First-principles data

crystal & space group & system & method & remark & result & observed \\
\hline
ordered Ge0.25Sn0.75O2 & R3m & - & DFT (PBEsol) & - & volume 26.6 Å³/atom & - \\
RbGeBrI2 & Cm & - & DFT-LDA & doubtful: the gap is so narrow that the bands may be crossed or inverted & computed band gap 0.14 eV & - \\
α-tin(II) selenide & Pnma & sheet, 3-layer & rev-vdW-DF2 & - & ionization potential 4.54 eV & SnSe (orthorhombic (GeS-type, Pnma)): ionisation energy = 4.92 eV ((100) face, XPS secondary cut-off) \\
Cu2As(100) & P4/nmm & 7.5 Å thick film & r2SCAN meta-GGA & - & work function 4.94 eV & - \\
ordered LiAl0.5Ga0.5O2 & Pc & - & r2SCAN meta-GGA & - & density 3.487 g/cm³; mean distance to the nearest neighbour 1.826 Å; lattice constant a 4.951 Å; lattice constant b 5.330 Å; lattice constant c 8.006 Å; β of the conventional cell 128.1 ° & - \\
platinum dibismuthide (PtBi2) & I4/mmm & - & DFT-LDA & - & density of states within about 0.2 eV of the Fermi level 0.449 states/eV per atom; mean Fermi velocity 7.468 10⁵ m/s & - \\
germanium(IV) sulfide (GeS2) & - & Ga dopant on a Ge site (GaGe) in a sheet, with 12.5% gallium & DFT (PBEsol) & - & work function 5.71 eV & - \\
rock-salt calcium monotelluride(110) & - & 6.7 Å thick film & LAK & - & ionization potential 4.13 eV & - \\
SnSi2Ge3 & P3m1 & (11-20) surface, 4.1 Å film, hydrogen-capped & DFT (PBEsol) & - & electron affinity 2.78 eV & - \\
NbWSe2Te2 & P-6m2 & neutral vacant Se site (VSe), supercell of 24 atoms & DFT-LDA & doubtful: the average over energy may be far from the value at the Fermi level itself, and can even change the other way & density of states within about 0.4 eV of the Fermi level 0.650 states/eV per atom & - \\
NaNbWO6 & R3 & Mo substituting for W, 1 in 4 & DFT (PBE) & - & lattice constant a 5.500 Å; lattice constant c 13.65 Å; mean distance from the doped site to its 6 nearest neighbours 1.944 Å; change in volume per atom 0.139 % & - \\
TiNiGe2 & Pmn21 & - & r2SCAN meta-GGA & - & density of states within about 0.2 eV of the Fermi level 0.443 states/eV per atom & - \\
HfZr4C2N3 & Cm & neutral vacant Zr site (VZr) (site 3 of 4), supercell of 30 atoms & DFT (PBE) & - & mean outward shift of the defect site's first shell of neighbours 0.114 Å; largest shift of a host atom 0.128 Å & - \\
Hf2S & P63/mmc & (10-10) surface, 11.7 Å film & DFT (PBE) & - & work function 3.93 eV & - \\
OsCoSb4(110) & P2/m & 5.6 Å thick film & DFT-LDA & - & mean distance to the nearest neighbour 2.480 Å; distance between the film's outermost nuclei 3.288 Å; shortest distance between two atoms 2.445 Å & - \\
ordered Ta0.5Nb0.5N & Amm2 & - & r2SCAN meta-GGA & - & lattice constant a 2.947 Å; lattice constant b 5.767 Å; lattice constant c 10.21 Å; density 11.56 g/cm³; mean distance to the nearest neighbour 2.225 Å; mean distance from Nb to its 6 nearest neighbours 2.236 Å & - \\